a RbLiBr2(100) slab in Immm (4.3 Å thick layer) was studied in r2SCAN+D3(BJ), where its surface energy equals 0.25 J/m². TiPtCu4 in F-43m was studied in DFT (r2SCAN), where its formation energy equals -0.30 eV per atom. Te substituting for Br in Fr4ClBr3 in Pm-3m (1 in 12) was studied in DFT (r2SCAN), where its calculated widest gap near the Fermi level equals 2.517 eV and its calculated gap between filled and empty levels equals 0.544 eV. A two-dimensional (2D) nanosheet of TiMn2S6 in C2/m (N = 2 layers) was studied in hybrid DFT (HSE06), where its largest spin moment on one atom equals 3.358 μB. Within hybrid DFT (HSE06), Sr3LaIn4 in P4/mmm is found to have a calculated band gap of 0.00 eV. Within DFT (r2SCAN), LaPdCd in P31m is found to have a lattice constant a of 7.752 Å and a lattice constant c of 4.133 Å. Within DFT (r2SCAN), Ta5BGe3 in P63/mcm is found to have a density of states within about 0.4 eV of the Fermi level of 0.402 states/eV per atom. A zinc-on-gallium substitution (Zn_{Ga}) (next to 1 Ga, 1 S and 2 Te) in a sheet of Ga2TeS (1 of 16 replaced) was studied in HSE12s, where its calculated widest gap near the Fermi level equals 1.165 eV, its calculated gap between filled and empty levels equals 0.632 eV, its net spin moment of the cell equals 1 μB and its largest spin moment on one atom equals 0.167 μB. Within HISS, Mg3Y3AgCuZn in P-6 is found to have a density of states within about 0.4 eV of the Fermi level of 0.641 states/eV per atom. Experimentally, bulk GeI2 (P-3m1) has a band gap of 2.59 eV (optical measurement). Within DFT (LDA), a sheet of GeI2 in P63mc (2 layers) is found to have a calculated band gap of 1.93 eV. Within hybrid DFT (HSE06), an arsenic-on-oxygen substitution (As_{O}) (site 3 of 3) in Ba2WO3F4 in Cc (1 of 12 replaced) is found to have a calculated widest gap near the Fermi level of 2.129 eV, a calculated gap between filled and empty levels of 2.129 eV, a net spin moment of the cell of 1 μB and a largest spin moment on one atom of 0.469 μB. An arsenic-on-sulfur substitution (As_{S}) in orthorhombic tin(II) sulfide in Pnma (1 of 16 replaced) was studied in DFT-PBEsol (remark: doubtful: it relaxed to a cell whose proportions differ from the given one's by over 8%), where its substitution energy equals 1.55 eV. Within r2SCAN+rVV10, Ca2Ag3AlSn4 in P-4m2 is found to have a density of states within about 0.4 eV of the Fermi level of 0.203 states/eV per atom. Lu substituting for Yb in YbIr2 in Fd-3m (1 in 8) was studied in DFT (r2SCAN), where its lattice constant a equals 7.475 Å, its mean distance from the doped site to its 16 nearest neighbours equals 3.106 Å and its change in volume per atom equals 0.171 %. a SnGe3(100) slab in P2/m (slab thickness 6.8 Å, H-passivated) was studied in hybrid DFT (HSE06) (remark: doubtful: this k-mesh is coarse for a metal), where its electron affinity equals 4.05 eV. Within DFT (r2SCAN), a phosphorus-on-arsenic substitution (P_{As}) in Ca4NAsTe in Cmcm (1 of 4 replaced) is found to have a calculated widest gap near the Fermi level of 1.076 eV and a calculated gap between filled and empty levels of 1.076 eV. a CuGeNO(010) slab in Pmc21 (20.2 Å thick layer) was studied in DFT-PBEsol, where its ionization energy equals 5.71 eV. Within DFT-PBEsol, a neutral boron interstitial (B_{i}) in Zr3Pt2PdZn3 in P31m (27-atom host supercell) is found to have a density of states within about 0.4 eV of the Fermi level of 0.584 states/eV per atom. WTiSi2C4 in P3m1 was studied in N12 (remark: doubtful: it includes the strain energy of another functional's geometry), where its formation energy equals 0.10 eV per atom. Within DFT (r2SCAN), Cl substituting for S in Cu2Al2STe3 in C2 (1 in 4) is found to have a lattice constant a of 13.19 Å, a lattice constant b of 5.851 Å, a lattice constant c of 5.942 Å, a mean distance from the doped site to its 4 nearest neighbours of 2.740 Å and a change in volume per atom of 2.527 %. A neutral missing copper atom (v_{Cu}) in YCu6O8Cl in Fm-3m (32-atom host supercell) was studied in DFT (r2SCAN), where its density of states within about 0.4 eV of the Fermi level equals 0.403 states/eV per atom. Within SCAN+rVV10, a neutral Se vacancy (site 1 of 2) in Y4ZnSe3 in I4/mmm (32-atom cell) is found to have a density of states within about 0.4 eV of the Fermi level of 0.509 states/eV per atom. Within DFT-PBEsol, a neutral missing cadmium atom (v_{Cd}) (site 2 of 2) in Cd2HgS3 in P63mc (36-atom host supercell) is found to have a calculated gap between filled and empty levels of 0.000 eV. Within DFT (r2SCAN), the (101) surface of HfTi2Si2 in P4/mbm (7.5 Å film) is found to have a surface energy of 2.45 J/m². Within hybrid DFT (HSE06), the (110) surface of CoCu3Al4 in P4/mmm (6.2 Å film) (remark: doubtful) is found to have a work function of 4.62 eV. Within hybrid DFT (HSE06), a neutral sulfur-on-selenium antisite (S_{Se}) in Pb4S3Se in Fmm2 (32-atom host supercell, chemical potentials taken from the elemental phases) (remark: doubtful: it includes the strain energy of another functional's geometry) is found to have a formation energy of -0.01 eV. Mg substituting for Sc in ScCu5 in F-43m (12.5% Mg) was studied in DFT-PBEsol, where its density of states within about 0.4 eV of the Fermi level equals 0.524 states/eV per atom. Within DFT (r2SCAN), TiCoPtAl in I-4m2 (remark: doubtful: the average over energy may be far from the value at the Fermi level itself, and can even change the other way) is found to have a density of states within about 0.4 eV of the Fermi level of 0.510 states/eV per atom. an InGa2AlS6(001) slab in C2/c (9.3 Å thick layer) was studied in hybrid DFT (HSE06), where its surface energy equals 0.42 J/m². Within hybrid DFT (HSE06), Ag3Al in C2/m is found to have a density of states within about 0.2 eV of the Fermi level of 0.234 states/eV per atom. Within DFT-PBEsol, a germanium-on-phosphorus substitution (Ge_{P}) in Al3N2P in I-4m2 (1 of 9 replaced) is found to have a substitution energy of 2.10 eV. A two-dimensional (2D) nanosheet of 3R-Lu2CCl2 (1 monolayer) was studied in PBEsol+D3(BJ), where its electron affinity equals 4.91 eV.